ordered GaOCl0.5Br0.5 (space group Pmm2) by DD-PBE0 -> computed direct gap Eg,dir 4.992 eV
nickel germanide (space group C2/m) by HSE06 hybrid DFT -> density of states within about 0.2 eV of the Fermi energy 0.242 states/eV per atom
RbYSe2 (space group R-3m) by DFT (PBEsol) -> formation enthalpy -1.76 eV/atom
KBiSSe (space group R3m), R3m order with 50% unlike pairs by r²SCANh (remark: doubtful: it includes the strain energy of another functional's geometry) -> E − E(R3m order, 33% unlike pairs) 0.015 meV atom⁻¹
Ca8Mg5Zn (space group Cmmm), at 1 GPa by PET-OMAD-S (machine-learned potential) -> average volume per atom 29.9 Å³/atom
manganese monogermanide (space group Pm-3m), lattice fixed to that of MnSi by r²SCAN-L -> net magnetization 0.40 μB/atom [expt.: unstrained MnGe (cubic B20 (FeSi type), P213): saturation moment per atom 1 μB (ceramic, high-field magnetisation)]
LuAgMo2O8 (space group P-3m1) by r²SCAN+rVV10 -> formation enthalpy -2.27 eV/atom
CsLiZnTe2 (space group I-4m2) by HSE06 hybrid DFT -> computed direct gap Eg,dir 2.530 eV, directionally averaged hole effective mass (harmonic mean) 0.471 m0
CdZnSnO4 (space group Pmma), uniaxial [001] strain of -2% by DFT (PBEsol) -> computed direct gap Eg,dir 0.648 eV
Ca2BiInS5 (space group Cmc2_1) by N12 -> computed band gap 1.70 eV
GaAl7P2As6 (space group Pm) by r2SCAN meta-GGA -> directionally averaged hole effective mass (harmonic mean) 0.279 m0
LiIrSi2O6 (space group R3) by HSE06 hybrid DFT -> elastic constant C13 127.7 GPa, elastic constant C33 390.9 GPa, elastic constant C44 90.09 GPa, Poisson's ratio (Voigt–Reuss–Hill average) 0.304, isotropic aggregate VP 7.347 km/s, polycrystalline transverse sound velocity 3.897 km/s
InGa5P2Sb4 (space group P3m1), +0.75% biaxial strain in the (0001) plane by SOGGA -> energy relative to the unstrained structure 1.026 meV atom⁻¹, mean in-plane stress σ∥ (positive = tensile) 0.925 GPa
gallium (space group R-3m), ε_biax = -1.5% in the (0001) plane by r2SCAN meta-GGA -> lattice strain Δd/d0 of the (0001) planes 0.671 %
TaGaO2 (space group R-3m) by MACE-MPA-0 (machine-learned potential) -> minimum optical phonon frequency ω_min at the Γ point (imaginary modes negative) 55.52 cm-1
Co2Pt3Ni2 (space group I4mm), uniaxial [110] strain of +2.4% by SevenNet-0 (machine-learned potential) -> average volume per atom 13.1 Å³/atom
BeCuGaSe3 (space group Cc), +1% (001) biaxial strain, out-of-plane dimension fixed by DFT (PBEsol) -> computed band gap 0.81 eV
ordered Hf0.25Zr0.75O2 (space group C222), lattice fixed to that of HfTi3O8 by DFT (PBEsol) -> computed band gap 4.04 eV
Hg2Mg4S3Se3 (space group P3m1) by MACE-MPA-0+D3(BJ) (machine-learned potential) -> average volume per atom 25.5 Å³/atom
InGa2Se4 (space group P-42m), ε_biax = -1.2% in the (100) plane by PET-OMat-S (machine-learned potential) -> energy relative to the unstrained structure 0.227 meV atom⁻¹, mean in-plane stress σ∥ (positive = tensile) -0.092 GPa
C24H16F4I2N2 (space group P-1), uniaxial [010] strain of -1.2% by RS-DDH (remark: doubtful: the cells may differ in a second way, such as a distortion that only some of them made, so their differences needn't come from the stated change) -> computed direct gap Eg,dir 5.547 eV
C6H17SbN2O5 (space group P-1) by MACE-MPA-0+D3(BJ) (machine-learned potential) -> formation enthalpy -0.59 eV/atom
Hf5MoCo4 (space group P4/mmm) by MS-PBEl (remark: doubtful: it includes the strain energy of another functional's geometry) -> formation enthalpy -0.41 eV/atom
In4GeS3 (space group I4/mmm), at 2 gigapascals by PBEsol+D3(BJ) -> density of states within about 0.2 eV of the Fermi energy 0.259 states/eV per atom